Computed values

PBEsol predicts that SnSi3 (Cmcm) has a unit-cell edge length a of 8.163 angstrom, a unit-cell edge length b of 11.53 angstrom, a lattice constant c of 3.924 angstrom, a ρ_calc of 3.652 g cm⁻³, an average nearest-neighbor distance of 2.426 angstrom and a shortest Si–neighbor distance in the first coordination shell of 2.377 angstrom.

r²SCAN predicts that Ga6HfSc (P4/mmm, #123) has a unit-cell edge length a of 4.068 angstrom, a lattice constant c of 8.122 angstrom, a ρ_calc of 7.929 g cm⁻³ and an average nearest-neighbor distance of 2.868 angstrom.

r2SCAN+rVV10 predicts that molybdenum trioxide-II (P21/m, #11) (biaxial ε∥ = +4.5%, (001) plane) has a unit-cell edge length a of 4.081 angstrom, a unit-cell edge length b of 3.842 angstrom, a lattice constant c of 6.724 angstrom, a ρ_calc of 4.694 g cm⁻³, an average nearest-neighbor distance of 1.767 angstrom and a shortest O–neighbor distance in the first coordination shell of 1.673 angstrom. Experiment gives MoO3 (P21/m) a = 3.954, b = 3.687, c = 7.095 Å (on the paper's own axes). Experiment gives unstrained MoO3 (Pnma) a density of 4.7 g/cm³ (298 K).

r2SCAN+D3(BJ) gives C2Cl4S2 (P21/c, #14) (P = 6 GPa) a unit-cell edge length a of 6.061 angstrom, a unit-cell edge length b of 5.441 angstrom, a lattice constant c of 8.423 angstrom, a ρ_calc of 2.776 g cm⁻³, an average nearest-neighbor distance of 1.775 angstrom and a shortest S–neighbor distance in the first coordination shell of 1.810 angstrom.

r²SCAN predicts that Zn3Cd2MgTe6 (Pmm2, #25) has a unit-cell edge length a of 4.452 angstrom, a unit-cell edge length b of 4.455 angstrom, a lattice constant c of 19.09 angstrom, a ρ_calc of 5.309 g cm⁻³ and an average nearest-neighbor distance of 2.712 angstrom.

PBEsol gives AuCoSr4 (P4/mmm, #123) a unit-cell edge length a of 5.170 angstrom, a lattice constant c of 7.367 angstrom, a ρ_calc of 5.114 g cm⁻³, an average nearest-neighbor distance of 3.141 angstrom and an avg. distance from Co to its 8 NNs of 3.124 angstrom.

r²SCAN gives Sc2ZnAl3 (P63/mmc) a unit-cell edge length a of 5.345 angstrom, a lattice constant c of 8.528 angstrom, a ρ_calc of 3.718 g cm⁻³ and an average nearest-neighbor distance of 2.779 angstrom.

r²SCAN predicts that NbTa2Si (Ama2, #40) (biaxial ε∥ = +1%, (010) plane) has a unit-cell edge length a of 5.195 angstrom, a unit-cell edge length b of 7.112 angstrom, a lattice constant c of 7.252 angstrom, a ρ_calc of 11.97 g cm⁻³, an average nearest-neighbor distance of 2.604 angstrom and a shortest Nb–neighbor distance in the first coordination shell of 2.495 angstrom.

r²SCAN predicts that NbMoRu (P4/nmm) has a unit-cell edge length a of 3.163 angstrom, a lattice constant c of 9.525 angstrom, a ρ_calc of 10.11 g cm⁻³ and an average nearest-neighbor distance of 2.639 angstrom.

r²SCAN predicts that Pt4NiHg (P4/mmm) has a unit-cell edge length a of 2.819 angstrom, a lattice constant c of 11.54 angstrom, a ρ_calc of 18.83 g cm⁻³, an average nearest-neighbor distance of 2.704 angstrom and an avg. distance from Hg to its 12 NNs of 2.883 angstrom.

HSE06 predicts that Ni4ZrHf2Sb4 (I-42m, #121) has a unit-cell edge length a of 6.039 angstrom, a lattice constant c of 11.92 angstrom, a ρ_calc of 8.938 g cm⁻³, an average nearest-neighbor distance of 2.580 angstrom and an avg. distance from Hf to its 4 NNs of 2.578 angstrom.

r2SCAN+rVV10 predicts that Tl3Ca3SeS2Cl3 (Cm, #8) (uniaxial strain ε = -2% along [100]) has a unit-cell edge length a of 6.919 angstrom, a unit-cell edge length b of 12.29 angstrom, a lattice constant c of 8.180 angstrom, a ρ_calc of 4.888 g cm⁻³, an average nearest-neighbor distance of 2.829 angstrom and a shortest Se–neighbor distance in the first coordination shell of 2.895 angstrom.

r²SCAN predicts that Ga3Al2Bi3Sb2 (C2) has a unit-cell edge length a of 14.02 angstrom, a unit-cell edge length b of 6.276 angstrom, a lattice constant c of 9.919 angstrom, a ρ_calc of 6.097 g cm⁻³, an average nearest-neighbor distance of 2.694 angstrom and a conventional-cell β of 135.0 °.

r²SCAN gives PdSrAs (Cmcm, #63) a unit-cell edge length a of 4.290 angstrom, a unit-cell edge length b of 7.400 angstrom, a lattice constant c of 8.968 angstrom, a ρ_calc of 6.275 g cm⁻³, an average nearest-neighbor distance of 2.758 angstrom and an avg. distance from As to its 3 NNs of 2.472 angstrom.

r²SCAN gives Cr2Co (Fd-3m) (-0.5% biaxial strain in the (111) plane) a unit-cell edge length a of 6.445 angstrom, a ρ_calc of 8.085 g cm⁻³, an average nearest-neighbor distance of 2.405 angstrom, a shortest Cr–neighbor distance in the first coordination shell of 2.272 angstrom, a first-shell Cr bond distance (max.) of 2.286 angstrom and a strain perpendicular to the (111) plane of 0.416 %.

PBEsol predicts that NiZrB4 (Cmmm, #65) has a unit-cell edge length a of 7.108 angstrom, a unit-cell edge length b of 9.090 angstrom, a lattice constant c of 3.240 angstrom, a ρ_calc of 6.128 g cm⁻³ and an average nearest-neighbor distance of 1.914 angstrom.

HSE06+D3 gives solid hydrogen peroxide (HO) (P = 8 GPa) a unit-cell edge length a of 3.729 angstrom, a lattice constant c of 7.233 angstrom, a ρ_calc of 2.246 g cm⁻³, an average nearest-neighbor distance of 0.999 angstrom, a shortest H–neighbor distance in the first coordination shell of 0.999 angstrom and a first-shell H bond distance (max.) of 0.999 angstrom. Experimentally, HO (solid, P41212) at ambient pressure has a density of 1.71 g/cm³ (solid, given as specific gravity). Experimentally, HO (tetragonal, P41212) at ambient pressure has a = 4.03, c = 8.04 Å.

r²SCAN predicts that Pt10RhIr (I4/mmm, #139) (P = 4.5 GPa) has a unit-cell edge length a of 3.897 angstrom, a lattice constant c of 23.45 angstrom, a ρ_calc of 20.95 g cm⁻³, an average nearest-neighbor distance of 2.732 angstrom, a shortest Rh–neighbor distance in the first coordination shell of 2.708 angstrom and a first-shell Rh bond distance (max.) of 2.755 angstrom.

r²SCAN gives Zn3CdMg2Te6 (P3m1, #156) (biaxial ε∥ = +1.6%, (0001) plane) a unit-cell edge length a of 4.516 angstrom, a lattice constant c of 21.74 angstrom, a ρ_calc of 4.855 g cm⁻³, an average nearest-neighbor distance of 2.716 angstrom, a shortest Mg–neighbor distance in the first coordination shell of 2.779 angstrom and a first-shell Mg bond distance (max.) of 2.794 angstrom.

r²SCAN predicts that VRh (Cmmm) has a unit-cell edge length a of 5.730 angstrom, a unit-cell edge length b of 6.692 angstrom, a lattice constant c of 2.792 angstrom, a ρ_calc of 9.546 g cm⁻³ and an average nearest-neighbor distance of 2.480 angstrom.

r²SCAN gives SrCaAu2Ga2 (P-3m1) (-0.75% uniaxial strain along [1-100]) a unit-cell edge length a of 4.551 angstrom, a lattice constant c of 7.693 angstrom, a ρ_calc of 7.918 g cm⁻³, an average nearest-neighbor distance of 2.834 angstrom, a shortest Au–neighbor distance in the first coordination shell of 2.623 angstrom and a first-shell Au bond distance (max.) of 2.639 angstrom.

r²SCAN predicts that Nb3Ta3As3Sb2P (C2, #5) (biaxial ε∥ = -0.75%, (001) plane) has a unit-cell edge length a of 4.956 angstrom, a unit-cell edge length b of 11.80 angstrom, a lattice constant c of 7.869 angstrom, a ρ_calc of 10.02 g cm⁻³, an average nearest-neighbor distance of 2.604 angstrom and a shortest Nb–neighbor distance in the first coordination shell of 2.598 angstrom.

r²SCAN gives AlGaN2 (R3m, #160) (uniaxial strain ε = +1% along [11-20]) a unit-cell edge length a of 3.137 angstrom, a lattice constant c of 15.35 angstrom, a ρ_calc of 4.718 g cm⁻³, an average nearest-neighbor distance of 1.903 angstrom, a shortest N–neighbor distance in the first coordination shell of 1.883 angstrom and a first-shell N bond distance (max.) of 1.962 angstrom.

r²SCAN predicts that CdCu2GeSe3Te (Cm, #8) has a unit-cell edge length a of 8.328 angstrom, a unit-cell edge length b of 8.297 angstrom, a lattice constant c of 6.977 angstrom, a ρ_calc of 5.753 g cm⁻³, an average nearest-neighbor distance of 2.463 angstrom and a conventional-cell β of 125.9 °.

r²SCAN predicts that BaSbAs (Amm2, #38) (P = 4.5 GPa) has a unit-cell edge length a of 4.375 angstrom, a unit-cell edge length b of 19.07 angstrom, a lattice constant c of 4.260 angstrom, a ρ_calc of 6.242 g cm⁻³, an average nearest-neighbor distance of 2.952 angstrom and a shortest Sb–neighbor distance in the first coordination shell of 3.053 angstrom.

r²SCAN predicts that Hg3Zn3Se4Te2 (Cm) (at 0.5 GPa) has a unit-cell edge length a of 15.79 angstrom, a unit-cell edge length b of 4.276 angstrom, a lattice constant c of 10.23 angstrom, a ρ_calc of 6.840 g cm⁻³, an average nearest-neighbor distance of 2.542 angstrom and a shortest Zn–neighbor distance in the first coordination shell of 2.442 angstrom.

r²SCAN gives HfNb5 (C2/m, #12) (uniaxial strain ε = -1.5% along [100]) a unit-cell edge length a of 10.23 angstrom, a unit-cell edge length b of 3.365 angstrom, a lattice constant c of 6.742 angstrom, a ρ_calc of 9.559 g cm⁻³, an average nearest-neighbor distance of 2.798 angstrom and a shortest Hf–neighbor distance in the first coordination shell of 2.938 angstrom.

r2SCAN+D3(BJ) gives BSe (R-3m) (-0.8% biaxial strain in the (0001) plane) a unit-cell edge length a of 3.226 angstrom, an average nearest-neighbor distance of 1.880 angstrom, a shortest B–neighbor distance in the first coordination shell of 1.680 angstrom, a first-shell B bond distance (max.) of 1.680 angstrom and a strain perpendicular to the (0001) plane of 0.304 %.

r2SCAN+rVV10 predicts that 2H-SnS2 (P-3m1) has a unit-cell edge length a of 3.662 angstrom, a lattice constant c of 5.957 angstrom, a ρ_calc of 4.389 g cm⁻³ and an average nearest-neighbor distance of 2.572 angstrom. Experimentally, SnS2 (P-3m1) has a = 3.64 Å (hP3) and a density of 4.5 g/cm³ (288 to 298 K).

r2SCAN+D3(BJ) predicts that GaHgBr4 (P-1, #2) (P = 1.5 GPa) has a unit-cell edge length a of 6.518 angstrom, a unit-cell edge length b of 6.522 angstrom, a lattice constant c of 9.558 angstrom, a ρ_calc of 5.706 g cm⁻³, an average nearest-neighbor distance of 2.368 angstrom and a shortest Hg–neighbor distance in the first coordination shell of 2.566 angstrom.

r2SCAN+D3(BJ) predicts that SnNbS2Se2 (P-6m2, #187) (P = 0.5 GPa) has a unit-cell edge length a of 3.518 angstrom, a lattice constant c of 12.22 angstrom, a ρ_calc of 5.502 g cm⁻³, an average nearest-neighbor distance of 2.603 angstrom, a shortest Se–neighbor distance in the first coordination shell of 2.686 angstrom and a first-shell Se bond distance (max.) of 2.686 angstrom.

r²SCAN predicts that PdCs2S2 (Immm, #71) has a unit-cell edge length a of 3.716 angstrom, a unit-cell edge length b of 7.561 angstrom, a lattice constant c of 10.45 angstrom, a ρ_calc of 4.937 g cm⁻³ and an average nearest-neighbor distance of 2.855 angstrom.